Calculated properties

With HSE06@PBE, we obtain for the (110) surface plane of α-cesium chloride (8.6 Å film) an electron affinity of 0.84 eV.

With PBE, we obtain for Au substituting for Zn in Mg2ZnO3 (space group P-3m1) (1 in 4) a calculated widest gap in the density of states around EF of 0.307 eV and a calculated occupied-unoccupied gap of 0.143 eV.

Calculations on rock-salt indium(III) nitride with LDA (VWN) yield a D(E) averaged from about 0.2 eV below to about 0.2 eV above EF of 0.037 states/eV per atom.

Experiment gives BiCuOTe (P4/nmm) a = 4.042, c = 9.532 Å (powder XRD). With PBEsol, we obtain for tetragonal BiCuOTe (space group P4/nmm) a unit-cell edge length a of 3.997 Å and a c lattice constant of 9.524 Å.